First-principles data

At the r2SCAN meta-GGA level, RuAl3 in P6_3/mmc, no. 194 shows a DOS near EF (about ±0.2 eV) of 0.243 states/eV per atom.
According to r2SCAN+D3(BJ), SnTi2Te3Se3 in P3m1, no. 156 has a DOS near EF (about ±0.2 eV) of 0.375 states/eV per atom.
At the r2SCAN meta-GGA level, Ba2CuCl6 in I4/mmm, no. 139 shows a DOS near EF (about ±0.2 eV) of 0.328 states/eV per atom.
At the OFR2 level, Pt6GaSn in Fm-3m, no. 225 (pressure: 12 GPa) shows a DOS near EF (about ±0.2 eV) of 0.462 states/eV per atom.
At the mBEEF level, TaHf2S3Se3 in Cm, no. 8 (same cell size and shape as TaPt2S3Se3) shows a DOS near EF (about ±0.2 eV) of 0.292 states/eV per atom.
According to DFT-LDA, Ti4O5 in I4/m, no. 87 has a DOS near EF (about ±0.2 eV) of 0.434 states/eV per atom.
According to MS2, bcc metallic lead (uniaxially strained by +1% along [001]) has a DOS near EF (about ±0.2 eV) of 0.587 states/eV per atom and an average electron speed at the Fermi level of 13.36 10⁵ m/s.
At the rev-vdW-DF2 level, 1T-VTe2 in P-3m1 (-3% biaxial strain in the (0001) plane) shows a DOS near EF (about ±0.2 eV) of 0.727 states/eV per atom, an average electron speed at the Fermi level of 3.189 10⁵ m/s, a near-EF spin polarization of -7.02 %, a largest on-site spin moment of 0.581 μB, a uniaxial magnetocrystalline anisotropy constant Ku (positive for easy axis) of -0.975 MJ/m³ and an orbital moment of the most magnetic element of -0.005 μB.
According to r2SCAN meta-GGA, Cs2TaCl6 in P-3m1 has a DOS near EF (about ±0.2 eV) of 1.203 states/eV per atom.
According to BEEF-vdW, LuMnAl in Imma, no. 74 has a DOS near EF (about ±0.2 eV) of 0.926 states/eV per atom and a largest on-site spin moment of 2.459 μB.
According to r2SCAN+D3(BJ), W2TaSe6 in Cm, no. 8 (same cell size and shape as W2VSe6) has a DOS near EF (about ±0.2 eV) of 0.367 states/eV per atom.
At the OFR2 level, Nb4CrMoB4 in P4/m shows a DOS near EF (about ±0.2 eV) of 0.333 states/eV per atom.
Experimentally, Fe3Ge (P63/mmc) has an ordered moment of 2 μB (hexagonal kagome, Mn3Sn type, for Fe). At the DFT-LDA level, hexagonal Fe3Ge shows a DOS near EF (about ±0.2 eV) of 0.994 states/eV per atom, a near-EF spin polarization of -17.49 % and a largest on-site spin moment of 1.911 μB.
According to r2SCAN meta-GGA, CuNi5Zn2 in I4/mmm (on the lattice of CuNi5Al2) has a DOS near EF (about ±0.2 eV) of 0.764 states/eV per atom, a near-EF spin polarization of -56.16 % and a largest on-site spin moment of 0.516 μB.
At the DFT (PBEsol) level, Ni3S in C2/m shows a DOS near EF (about ±0.2 eV) of 0.949 states/eV per atom.
According to HSE03+SOC, ZrIr3Ge2Si2 in Pm, no. 6 has a DOS near EF (about ±0.2 eV) of 0.351 states/eV per atom.
At the DFT (PBEsol) level, TiZr2Cu in P4mm (on the lattice of TiMo2Cu) shows a DOS near EF (about ±0.2 eV) of 1.047 states/eV per atom and an average electron speed at the Fermi level of 3.163 10⁵ m/s.
At the r2SCAN meta-GGA level, Sr2Zn3Ga4Si in P-4m2, no. 115 (-1.6% equibiaxial strain in (001)) (remark: doubtful) shows a DOS near EF (about ±0.2 eV) of 0.340 states/eV per atom and an E_strain of 3.510 meV atom⁻¹.
At the HSE06 hybrid DFT level, BaGe2 in P6/mmm (on the lattice of BaSi2) shows a DOS near EF (about ±0.2 eV) of 0.504 states/eV per atom and an average electron speed at the Fermi level of 7.384 10⁵ m/s.
According to optB86b-vdW, Ta3Hf2W3 in Immm, no. 71 has a DOS near EF (about ±0.2 eV) of 1.039 states/eV per atom.
At the r2SCAN+SOC level, YTi2Ge4 in Immm (on the lattice of YSc2Ge4) shows a DOS near EF (about ±0.2 eV) of 0.616 states/eV per atom.
According to WC, Ru7Co in Fm-3m, no. 225 (ε_biax = +1.6% in the (001) plane, all other strains zero) has a DOS near EF (about ±0.2 eV) of 1.129 states/eV per atom.
According to DFT (PBEsol), CaRuPtSi2 in I-4m2, no. 119 has a DOS near EF (about ±0.2 eV) of 0.315 states/eV per atom.
At the WC level, SiGa in I-4m2, no. 119 shows a DOS near EF (about ±0.2 eV) of 0.433 states/eV per atom.